Experimentally, bulk CdSnO3 (Pnma) has a band gap of 3.0 eV (powder). Within HSE06@PBE, a (100)-oriented surface of CdSnO$_{3}$ in C2/m (slab thickness = 17.4 Å) is found to have a calculated smallest direct gap of 2.066 eV.

Within PBE+D3, oxygen-site chlorine (site 2 of 2) in SrCaAu$_{4}$O$_{8}$ in I$\bar{4}$ (6.25% Cl doping) (remark: doubtful: the moment doesn't fit the electron count, so bands are partly filled on this k-mesh) is found to have a net spin moment of the cell of 0.831 μB and a largest spin moment on one atom of 0.191 μB.